Calculated properties

[r2SCAN+rVV10] sylvanite (AgAuTe4): bulk modulus = 36 GPa [experiment: bulk modulus = 41.1 GPa (low-pressure monoclinic P2/c, single crystal, 300 K, high-pressure XRD)]
[r2SCAN] Ti3AlC [No. 63]: bulk modulus = 149 GPa [experiment: Ti3AlC (Pm-3m): bulk modulus = 140.4 GPa (powder)]